Simulation summary

compound  space group  functional  formation energy [eV per atom]  measured
strontium hafnate  Pnma, #62  HSE06  -3.5  formation enthalpy -1784 kJ/mol (298 K, Kubaschewski's thermochemical tables)